Simulation summary

Task: estimate the PBE result for rhombohedral iron(III) oxide (Fe<sub>2</sub>O<sub>3</sub>) (R-3c, no. 167) (uniaxial strain ε = +1% along [1-100]).
Answer: cell volume per atom 8.8 Å³ per atom
Experimentally, unstrained Fe2O3 (R-3c) has a volume of 10.04 Å³/atom (diffraction).